Computed values

| crystal | space group | system | method | remark | result | measured |
|---|---|---|---|---|---|---|
| BiCdSbZn2 | P-3m1 | 2/2 SL | DFT-LDA | - | electronic DOS in a window of about ±0.4 eV centered on the Fermi energy 0.319 states/eV per atom | - |
| hcp Al | - | - | HISS | - | electronic DOS in a window of about ±0.4 eV centered on the Fermi energy 0.357 states/eV per atom; Hill shear modulus 22.73 GPa; Young's modulus (Voigt–Reuss–Hill average) 62.53 GPa; stiffness matrix element C11 122.2 GPa; stiffness matrix element C12 60.34 GPa; stiffness matrix element C13 65.34 GPa | Al (Fm-3m): shear modulus = 26.2 GPa (high purity, annealed), Young's modulus = 68 GPa |
| CaLaSeTe | P4mm | 2/2 SL | r2SCAN+SOC | - | electronic DOS in a window of about ±0.4 eV centered on the Fermi energy 0.388 states/eV per atom | - |
| C3Mo2Nb2 | R3m | 4/4 SL | HSE06 hybrid DFT | - | electronic DOS in a window of about ±0.4 eV centered on the Fermi energy 0.292 states/eV per atom | - |
| cubic perovskite BaNbO3 | - | - | SCAN+rVV10 | - | electronic DOS in a window of about ±0.4 eV centered on the Fermi energy 0.249 states/eV per atom | - |
| GaHgNi | P4_2/mmc | - | DFT (PBEsol) | doubtful: the average over energy may be far from the value at the Fermi level itself, and can even change the other way | electronic DOS in a window of about ±0.4 eV centered on the Fermi energy 0.443 states/eV per atom | - |
| Ca2HfSb4Ti | P2_1/m | 2/2 SL | DFT (PBEsol) | - | electronic DOS in a window of about ±0.4 eV centered on the Fermi energy 0.385 states/eV per atom | - |
| O2PtZn | R-3m | - | r2SCAN meta-GGA | - | electronic DOS in a window of about ±0.4 eV centered on the Fermi energy 0.611 states/eV per atom | - |
| AuPdPtZn | P4/mmm | 2/2 SL | r2SCAN meta-GGA | - | electronic DOS in a window of about ±0.4 eV centered on the Fermi energy 0.578 states/eV per atom | - |
| Cu3Ti-type Cu3Sn | - | - | BEEF-vdW | - | electronic DOS in a window of about ±0.4 eV centered on the Fermi energy 0.260 states/eV per atom | - |
| As2HfMn2 | I4/mmm | - | vdW-DF-cx | - | electronic DOS in a window of about ±0.4 eV centered on the Fermi energy 0.815 states/eV per atom | - |
| BaSrAu2P2 | I-4m2 | 1 + 1 superlattice | HSE06 hybrid DFT | - | electronic DOS in a window of about ±0.4 eV centered on the Fermi energy 0.134 states/eV per atom | - |
| AlCr4Fe2Ga | Pmmn | 2/2 SL | DFT (PBEsol) | - | electronic DOS in a window of about ±0.4 eV centered on the Fermi energy 0.828 states/eV per atom | - |
| FeMoPt2 | P4/mmm | - | mBEEF | - | electronic DOS in a window of about ±0.4 eV centered on the Fermi energy 0.564 states/eV per atom; spin polarisation in the vicinity of the Fermi level -22.83 %; highest spin magnetic moment among all atomic sites 3.212 Bohr magnetons | - |
| LaNiSiSn | Cmcm | - | OFR2 | - | electronic DOS in a window of about ±0.4 eV centered on the Fermi energy 0.398 states/eV per atom | - |
| CoIrMn2Pt4 | P4/mmm | 1/1 SL | r2SCAN meta-GGA | doubtful: the cell isn't fully relaxed | electronic DOS in a window of about ±0.4 eV centered on the Fermi energy 0.712 states/eV per atom; spin polarisation in the vicinity of the Fermi level 16.59 %; highest spin magnetic moment among all atomic sites 4.023 Bohr magnetons; atomic orbital magnetic moment (most magnetic element) 0.035 Bohr magnetons | - |
| CdGa2Ti | P4/mmm | - | DFT (PBEsol) | - | electronic DOS in a window of about ±0.4 eV centered on the Fermi energy 0.387 states/eV per atom; Hill shear modulus 54.40 GPa; Young's modulus (Voigt–Reuss–Hill average) 139.2 GPa; stiffness matrix element C11 172.2 GPa; stiffness matrix element C12 73.12 GPa; stiffness matrix element C13 66.79 GPa | - |
| InGaBiAs | Pmm2 | 1 + 1 superlattice | TASK | - | electronic DOS in a window of about ±0.4 eV centered on the Fermi energy 0.040 states/eV per atom | - |
| CGe3Si | Imm2 | - | rSCAN | - | electronic DOS in a window of about ±0.4 eV centered on the Fermi energy 0.040 states/eV per atom | - |
| Ba4GeP | P4/mmm | - | r2SCAN meta-GGA | - | electronic DOS in a window of about ±0.4 eV centered on the Fermi energy 0.525 states/eV per atom | - |
| GeSiY | P6/mmm | 3/3 SL | DFT (PBEsol) | doubtful | electronic DOS in a window of about ±0.4 eV centered on the Fermi energy 0.538 states/eV per atom | - |
| BCr2 | I4/mcm | - | HSE06 hybrid DFT | - | electronic DOS in a window of about ±0.4 eV centered on the Fermi energy 0.436 states/eV per atom | - |
| Z phase (CrNNb) | - | - | DFT-LDA | - | electronic DOS in a window of about ±0.4 eV centered on the Fermi energy 0.393 states/eV per atom | - |
| BaCo2Fe2P4Sr | C222 | 1/1 SL | HSE06 hybrid DFT | - | electronic DOS in a window of about ±0.4 eV centered on the Fermi energy 0.260 states/eV per atom | - |
| Al10MoW | P321 | 2/2 SL | BLYP | - | electronic DOS in a window of about ±0.4 eV centered on the Fermi energy 0.202 states/eV per atom | - |
| FeCo2Si | Fm-3m | - | r2SCAN-L | - | electronic DOS in a window of about ±0.4 eV centered on the Fermi energy 0.857 states/eV per atom; spin polarisation in the vicinity of the Fermi level -61.87 %; highest spin magnetic moment among all atomic sites 2.858 Bohr magnetons | ordered moment = 2.6 μB (L2_1 full Heusler, for Fe, 300 K, XMCD at L2) |
| Ni | - | - | PBEsol+SOC | - | electronic DOS in a window of about ±0.4 eV centered on the Fermi energy 1.506 states/eV per atom; highest spin magnetic moment among all atomic sites 0.648 Bohr magnetons; largest magnitude of the atomic orbital moment μL 0.047 Bohr magnetons | ordered moment = 0.6 μB (fcc, for Ni, 0 K, neutron diffraction) |
| CdHgSe2Sn2 | Pmma | 2/2 SL | SCAN | doubtful | electronic DOS in a window of about ±0.4 eV centered on the Fermi energy 0.150 states/eV per atom | - |
| Co3Ir2 | I4/mmm | - | r2SCAN meta-GGA | - | electronic DOS in a window of about ±0.4 eV centered on the Fermi energy 1.167 states/eV per atom; spin polarisation in the vicinity of the Fermi level -23.35 %; highest spin magnetic moment among all atomic sites 1.926 Bohr magnetons | - |
| AgAu | P4/mmm | 3/3 SL | WC | - | electronic DOS in a window of about ±0.4 eV centered on the Fermi energy 0.290 states/eV per atom | - |
| HfMn2AsP | Pmmn | 2 + 2 superlattice | OFR2 | - | electronic DOS in a window of about ±0.4 eV centered on the Fermi energy 0.788 states/eV per atom | - |
| MoWB2O8 | P-4 | 1 + 1 superlattice | DFT (PBEsol) | - | electronic DOS in a window of about ±0.4 eV centered on the Fermi energy 0.388 states/eV per atom; spin polarisation in the vicinity of the Fermi level 29.72 %; highest spin magnetic moment among all atomic sites 0.641 Bohr magnetons | - |